First-principles data

[DFT-r2SCAN] Ag₃CeSb₂ (P3̄m1): net moment = 0.17 μB/atom
[PBEsol+DMFT] TiV2CrN4 (Imma), Imma order with 62% unlike pairs: largest lasting moment of a d shell in the paramagnet = 2.113 μB, largest instantaneous moment of a d shell = 2.589 μB
[BLYP] Al₃MnZr₃Si₂ (P6̄2m): energy of formation = -0.54 eV/atom
[EAM (force field)] Mg3WNi12 (P4/mmm) (remark: doubtful: it relaxed to a cell whose proportions differ from the given one's by over 8%; without LO-TO splitting): top optical phonon = 404 cm-1
[PET-OMAD-S (machine-learned potential)] Y₅CN₄ (I4/m): elastic constant C44 = 100.1 GPa, Poisson's ratio (Hill average) = 0.219, longitudinal speed of sound in a polycrystal = 7.071 km/s, transverse speed of sound in a polycrystal = 4.240 km/s, elastic Debye temperature = 571.4 K
[DFT-PBEsol] NaInMoF6 (P312), on the lattice of NaInTiF6: elastic constant C44 = 12.78 GPa, largest spin moment on one atom = 1.671 μB, Poisson's ratio (Hill average) = 0.359, longitudinal speed of sound in a polycrystal = 3.138 km/s, transverse speed of sound in a polycrystal = 1.473 km/s, elastic Debye temperature = 192.4 K
[DFT-r2SCAN] Pd₂Ir (I4/mmm), with the lattice vectors of CoPd₂: elastic Debye temperature = 374.7 K
[optB88-vdW] Hf2TiN (Cmmm): energy of formation = -1.01 eV/atom
[DFT (LDA)] CuNpNO (P4/nmm): net moment = 0.75 μB/atom
[DFT-PBEsol] FeMn (P4/mmm) (remark: doubtful): density = 9.115 g/cm³, mean distance to the nearest neighbour = 2.424 Å, lattice constant a = 2.424 Å, lattice constant c = 3.434 Å, shortest distance from Fe to another atom = 2.424 Å
[DFT-HSE06] Mg₂STe (P4̄m2): calculated band gap = 2.49 eV
[PET-OMat-S (machine-learned potential)] Hg₂Cd₅S₇ (R3m): lowest optical phonon at the zone centre (negative if imaginary) = 19.34 cm⁻¹
[DFT-PBEsol] AlInSc₃N₅ (R3m): volume = 10.9 Å³/atom
[r2SCAN+D3(BJ)] MoW₂ZrSe₃S₅ (Pm), +1% [100] uniaxial strain: volume = 20.0 Å³/atom
[DFT-PBEsol] TiMnPd6 (P4/mmm): net moment = 0.52 μB/atom
[HSEsol] uranium diantimonide (P4/nmm): calculated band gap = 0.00 eV; vs experimental value: band gap = 0 eV (a metal, no gap)
[DFT-r2SCAN] CdCr2TiO6 (R3) (remark: doubtful): mean electron mass = 3.81 m_e
[HSE06+D3(BJ)] AlGaAs₂ (P6₃mc) (remark: doubtful: it includes the strain energy of another functional's geometry): energy of formation = -0.21 eV/atom
[DFT-HSE06] Ag₃Pt₃Ru₂ (Pmm2): net moment = 0.75 μB/atom
[DFT-PBEsol] UPSe (P4/nmm): density of states within about 0.2 eV of the Fermi level = 1.942 states/eV per atom, spin polarisation near the Fermi level = 79.17 %, largest spin moment on one atom = 1.915 μB; vs experimental value: ordered moment = 1.4 μB (ZrSiS type, for U)
[DFT-r2SCAN] Ni₂Pd₂Pt₄Fe₁₁Mn (I4mm): volume = 13.1 Å³/atom
[vdW-DF3-opt2] GaLiRh₄Ge₂ (P4/mmm): volume = 13.3 Å³/atom
[HSE06+D3(BJ)] Sn₆H₁₆O₄P₂ (P1̄): mean electron mass = 0.56 m_e
[MACE-MPA-0 (machine-learned potential)] CuRb₂Cl₃ (I4/mmm) (remark: without LO-TO splitting): top optical phonon = 279 cm-1
[DFT-r2SCAN] LiFeP (P4/nmm), at 1.5 GPa: density of states within about 0.2 eV of the Fermi level = 0.480 states/eV per atom
[DFT-r2SCAN] pyrochlore Pt₂Lu₂O₇: mean electron mass = 1.14 m_e
[PET-OMat-S (machine-learned potential)] Ni₃ZrSi₂ (C2/m): lowest optical phonon at the zone centre (negative if imaginary) = 83.47 cm⁻¹
[PBE0@PBE] MoWSSe₃ (Pm), +1.6% [010] uniaxial strain: calculated band gap = 1.98 eV
[HSE06+D3(BJ)] SnTe2 (P63mc), -1.5% uniaxial strain along [0001]: density of states within about 0.2 eV of the Fermi level = 0.212 states/eV per atom
[GW (G0W0@PBE)] selenium (C222₁), -0.5% [100] uniaxial strain: calculated band gap = 1.44 eV; vs experimental value: unstrained Se (P3121): band gap = 1.79 eV
[rVV10] ErSeI (Pmmn), +1% biaxial strain in the (001) plane (remark: not the ground state): net moment = 0.97 μB/atom
[PET-OMat-S (machine-learned potential)] Al₂Ru (I4/mmm): volume = 14.0 Å³/atom